Ca3SiO in Imma, Hf substituting for Ca (10-fold site), 1 in 18; HSE06 hybrid DFT; theoretical maximum gap around the Fermi energy 0.326 eV; theoretical E<sub>gap</sub> (HOMO-LUMO) 0.000 eV [measured: undoped Ca3SiO (Imma): band gap = 0.87 eV (powder, diffuse reflectance)]
Cu<sub>2</sub>Pt<sub>3</sub>(110) surface in P4/m, 8.6 Å film; MACE-MPA-0 (machine-learned potential); specific surface energy 1.92 J/m2
TaNi4Al5 in P4/mmm, (101) surface, 11.2 Å film; HSE06 hybrid DFT; theoretical energy gap 0.00 eV
AsBa<sub>3</sub>P in Cmmm, Ge atom occupying an As lattice site (4-fold site), 1 in 6; HSE06 hybrid DFT; substitution energy 1.96 eV
Ag<sub>2</sub>Al<sub>4</sub>Ga in R-3m; r²SCAN+D3(BJ) (remark: doubtful: it includes the strain energy of another functional's geometry); heat of formation 0.00 eV atom⁻¹
CdPbS<sub>4</sub>Sn<sub>2</sub> in Pm; r²SCAN+rVV10; length of lattice vector a 4.207 angstrom; unit-cell edge length b 4.036 angstrom; c lattice constant 11.37 angstrom; crystallographic density D<sub>x</sub> 5.937 g/cc; nearest-neighbor distance averaged over all atoms 2.623 angstrom; lattice parameter β (conventional cell) 96.89 °
HgP<sub>2</sub>Sr<sub>2</sub> in Cmc2<sub>1</sub>; PET-OMAD-S (machine-learned potential); heat of formation -0.89 eV atom⁻¹
TaWS2Se2 in P3m1, neutral Se-on-W antisite, 24-atom cell, from the pure elements; MS-B86bl (remark: doubtful: it includes the strain energy of another functional's geometry); ΔE<sub>f</sub> 5.05 eV
AlFe<sub>2</sub>, (0001) surface slab, about 10 Å thick ({111} on the underlying cubic axes); HSE06 hybrid DFT; net magnetization 1.78 Bohr magnetons per atom
AgAuCaS<sub>4</sub>Si in C2; HSE06 hybrid DFT; 50th-percentile optical transition energy 6.642 eV
CaPZn(001) surface in C2/m, 18.8 Å film; HSE06 hybrid DFT; theoretical lowest direct bandgap 1.475 eV
AlN<sub>2</sub>Sc in P3m1, Ge atom occupying an Al lattice site (site 1 of 2), 1 in 8; r²SCAN+rVV10 (remark: doubtful: it includes the strain energy of another functional's geometry); substitution energy 4.24 eV
Cd<sub>3</sub>MgO<sub>8</sub>Zn<sub>4</sub> in Pm, N atom occupying an O lattice site (site 8 of 8), 1 in 16; r²SCAN0; theoretical maximum gap around the Fermi energy 2.664 eV; theoretical E<sub>gap</sub> (HOMO-LUMO) 2.664 eV; net magnetic moment of the simulation cell (spin only) 1 Bohr magnetons; largest local spin magnetic moment μ<sub>spin</sub> 0.687 Bohr magnetons
L12 MnNi<sub>3</sub>(311) surface in Pm-3m, 4.2 Å film; HSE06 hybrid DFT (remark: doubtful: it includes the strain energy of another functional's geometry); specific surface energy 2.08 J/m2
Al<sub>3</sub>P<sub>2</sub>Sb in Imm2, neutral vacancy on the Al sublattice (next to 2 P and 2 Sb), 54-atom cell; DFT (PBEsol); theoretical E<sub>gap</sub> (HOMO-LUMO) 0.000 eV
Ba2IrO6 in Fm-3m, (111) surface, 14.0 Å film; HSE06 hybrid DFT; theoretical energy gap 0.00 eV
Ba<sub>2</sub>NiRh(11-20) surface in R3m, 8.5 Å film; r²SCAN+rVV10; DOS within ~0.2 eV of E<sub>F</sub> 0.786 states/eV per atom; spin polarization near E<sub>F</sub> -13.62 %; largest local spin magnetic moment μ<sub>spin</sub> 0.722 Bohr magnetons
HfTa2WC4 in Cm; HSE06 hybrid DFT; DOS within ~0.4 eV of E<sub>F</sub> 0.256 states/eV per atom
H<sub>6</sub>Mg<sub>2</sub>Sr in P4/mmm, neutral vacancy on the Mg sublattice, 72-atom cell; DFT (PBEsol) (remark: doubtful: the moment doesn't fit the electron count, so bands are partly filled on this k-mesh); net magnetic moment of the simulation cell (spin only) 0.889 Bohr magnetons; largest local spin magnetic moment μ<sub>spin</sub> 0.324 Bohr magnetons
AgAuBr<sub>10</sub>K<sub>4</sub> in P4mm; LAK (remark: doubtful: it includes the strain energy of another functional's geometry); heat of formation -1.24 eV atom⁻¹
CoMo<sub>5</sub>Ta<sub>6</sub> in Immm, neutral C in an interstitial position, 24-atom cell, from the pure elements; DFT (PBEsol); ΔE<sub>f</sub> 0.11 eV
AgBSe<sub>2</sub> in I-42d; r2SCAN meta-GGA; heat of formation -0.13 eV atom⁻¹
AlGaNP in Pmc2<sub>1</sub>, C atom occupying a N lattice site, 1 in 8; HLE17; theoretical maximum gap around the Fermi energy 0.669 eV; theoretical E<sub>gap</sub> (HOMO-LUMO) 0.000 eV
Nb<sub>3</sub>S<sub>10</sub>V in Pm; r²SCAN+D3(BJ)+SOC; heat of formation -0.82 eV atom⁻¹
RhGa4Al in I4/mcm; HISS; bulk elastic modulus 107 GPa
Cu<sub>2</sub>Pd in I4/mmm, neutral vacancy on the Cu sublattice, 27-atom cell; HSE06 hybrid DFT; DOS within ~0.4 eV of E<sub>F</sub> 0.192 states/eV per atom
C<sub>3</sub>MoTi<sub>3</sub>(001) surface in Cmcm, 6.4 Å film; PET-OMAD-S (machine-learned potential); specific surface energy 2.06 J/m2
O<sub>4</sub>Sn<sub>3</sub>Zn in Amm2, Sb atom occupying a Zn lattice site (site 1 of 2), 1 in 4; HSE06+D3(BJ) (remark: doubtful: it includes the strain energy of another functional's geometry); substitution energy 0.44 eV
NiY<sub>2</sub>Zn in P4/mmm; r2SCAN meta-GGA; heat of formation -0.37 eV atom⁻¹
Co<sub>3</sub>Si<sub>2</sub>Zr in P6/mmm, Sn atom occupying a Si lattice site, 1 in 12; DFT (PBEsol); substitution energy 2.73 eV
TiTaRuCo in Pmmm, Mn substituting for Ta, 1 in 8; HSE06 hybrid DFT (remark: doubtful: it includes the strain energy of another functional's geometry); substitution energy 0.16 eV
HfN<sub>2</sub>U in P4/mmm; HISS; theoretical energy gap 0.00 eV